Computed values

KCrO2 (R-3m) was studied in r²SCAN+U, where its volume equals 12.0 Å³/atom. Experiment gives it a volume of 11.97 Å³/atom (diffraction).

Bi<sub>2</sub>MgSrNa<sub>2</sub> (Pmc2<sub>1</sub>) was studied in r²SCAN+rVV10, where its volume equals 30.7 Å³/atom.